First-principles data

Compound, Symmetry, System, observed, Theory, Remark, Result
Ti, Im-3m, -, "volume 17.68 Å³/atom (298 K, diffraction)", MEAM (force field), -, average volume per atom 17.6 Å^3/atom
ScGaO3, "R3c, no. 161", -, -, DFT (LDA), -, computed band gap 3.85 eV
ScYSi2O7, "C2, no. 5", -, -, MACE-MPA-0 (machine-learned potential), -, average volume per atom 12.5 Å^3/atom
BaTiNi2Sb2, R3m, -, -, DFT (PBEsol), -, average volume per atom 22.0 Å^3/atom
TaSiC2, P63mc, -, -, DFT (PBE), -, electronic DOS in a window of about ±0.4 eV centered on the Fermi energy 0.349 states/eV per atom
NbTa2Si6, C222, -, -, DFT (PBE), -, average volume per atom 14.7 Å^3/atom
SiGe, P63/mmc, -, -, DFT (PBEsol), doubtful, electronic DOS in a window of about ±0.2 eV centered on the Fermi energy 0.350 states/eV per atom
AgTiSi2, "P4/nmm, no. 129", -, -, DFT (PBE), -, electronic DOS in a window of about ±0.2 eV centered on the Fermi energy 0.445 states/eV per atom
CaHgF4, Cmmm, -, -, PBE+D3(BJ), -, average volume per atom 16.7 Å^3/atom
Ag2ClI, "R-3m, no. 166", -, -, GFN1-xTB (tight binding), -, average volume per atom 25.2 Å^3/atom
Sc2YGa3N6, Pm, -, -, DFT (PBEsol), -, average electron effective mass 0.34 m₀
Au3CuSn4, "P-3m1, no. 164", +1% biaxial strain in the (0001) plane, -, PW91, -, electronic DOS g(EF) 0.349 states/eV per atom
SnW2MoS8, P3m1, -, -, LDA (VWN), -, electronic DOS in a window of about ±0.4 eV centered on the Fermi energy 0.083 states/eV per atom
ZrLi4S3O, "Cmc2_1, no. 36", -, -, HSE06@PBE, -, computed band gap 3.83 eV
Ru2BiKO6, "Imm2, no. 44", -1.5% uniaxial strain along [001], -, DFT (r2SCAN), -, electronic DOS in a window of about ±0.2 eV centered on the Fermi energy 0.281 states/eV per atom; spin polarization near EF -99.18 %; maximum spin magnetic moment on a single atom 1.398 μ_B; strain energy Es 1.485 meV/atom; longitudinal stress in uniaxial tension (+) or compression (−) -2.488 GPa
SnSiGe2, C2/m, -1% biaxial strain in the (001) plane, -, GFN1-xTB (tight binding), -, average volume per atom 25.2 Å^3/atom